AlB3N4 (Imm2, no. 44), under 2 GPa by rVV10 -> volume 10 A^3/atom
Li2Br3 (R-3c) by PBEsol -> volume 22 A^3/atom
SnSi7 (Cm), +1.5% uniaxial strain along [100] by PBEsol -> volume 22 A^3/atom
beta-SnTe by LDA -> volume 30 A^3/atom; vs observed: volume = 31.55 Å³/atom (diffraction)
SnSi3Ge4 (Pm, no. 6) by PET-MAD-S 1.6 (machine-learned potential) -> volume 23 A^3/atom
SrLi4Se2Br2 (P4/mmm, no. 123), ε_[110] = +1.5%, uniaxial by PBE -> volume 26 A^3/atom
H2CoO2 (P-3m1) by rev-vdW-DF2 -> volume 8 A^3/atom
hexagonal BN, ε_[1-100] = -1%, uniaxial by GFN1-xTB (tight binding) -> volume 9 A^3/atom; vs observed: unstrained BN (P63/mmc): volume = 9.04 Å³/atom (diffraction)
RbTa2O5 (Cmmm) by SevenNet-0 (machine-learned potential) -> volume 13 A^3/atom
Zr2SnBaO6 (P4/mmm, no. 123) by PBE -> volume 15 A^3/atom
2H-Ag by EAM (force field) -> volume 17 A^3/atom; vs observed: volume = 17.81 Å³/atom (diffraction)
NbMoN2 (P-3m1), -3% biaxial strain in the (0001) plane by PBEsol -> volume 10 A^3/atom
GeSi7C8 (R3m, no. 160), ε_[0001] = -2%, uniaxial by PBE -> volume 11 A^3/atom
2H-SnS2, ε_[1-100] = -1%, uniaxial by r²SCAN+D3(BJ) -> volume 23 A^3/atom
InTiP2 (P4/mmm, no. 123) by SevenNet-l3i5 (machine-learned potential) -> volume 19 A^3/atom
Mn2Fe3Co3 (Pmm2), +1.2% uniaxial strain along [100] by PBEsol (remark: doubtful) -> volume 10 A^3/atom
Ni2Pd (Immm, no. 71), (010) biaxial strain, ε = +2% by SevenNet-l3i5 (machine-learned potential) -> volume 13 A^3/atom
hcp Mg by MACE-MPA-0 (machine-learned potential) -> volume 23 A^3/atom; vs observed: volume = 23.24 Å³/atom (diffraction)
Al2InSb3 (P3m1, no. 156) by PET-OMAD-S (machine-learned potential) -> volume 31 A^3/atom
Mn2Ga7Pb3 (C2/c) by PBE -> volume 20 A^3/atom
NiAs-type BiPt by LDA -> volume 22 A^3/atom; vs observed: volume = 22.13 Å³/atom (diffraction)
CuAu-ordered GaAlAs2 (P-4m2), -1.5% uniaxial strain along [100] by MACE-MPA-0 (machine-learned potential) -> volume 23 A^3/atom
VNbTi2O8 (Cm, no. 8), (001) biaxial strain, ε = -1% by PET-OMat-S+D3(BJ) (machine-learned potential) -> volume 13 A^3/atom
MoTi2GeSi5 (Cm, no. 8) by PET-OMat-S (machine-learned potential) -> volume 14 A^3/atom
ZrI4 (P2/c, no. 13) by LDA -> volume 38 A^3/atom
Pt6ZnSn (P4/mmm), +2.4% uniaxial strain along [001] by PBE -> volume 16 A^3/atom
Ga3N2Sb (P3m1, no. 156), (0001) biaxial strain, ε = +2.25% by r²SCAN+rVV10 -> volume 17 A^3/atom
PtPdGeSi (P21/m) by PET-OMat-S (machine-learned potential) -> volume 16 A^3/atom
W3Ni (Pm-3m) by PBE -> volume 15 A^3/atom
PbBi2Ca (P4/mmm, no. 123), ε_[100] = -0.5%, uniaxial by LDA -> volume 28 A^3/atom
Au7Fe (I4/mmm, no. 139), ε_[110] = -2%, uniaxial by PBEsol -> volume 17 A^3/atom
TiSiSe2 (Pmm2) by LDA -> volume 19 A^3/atom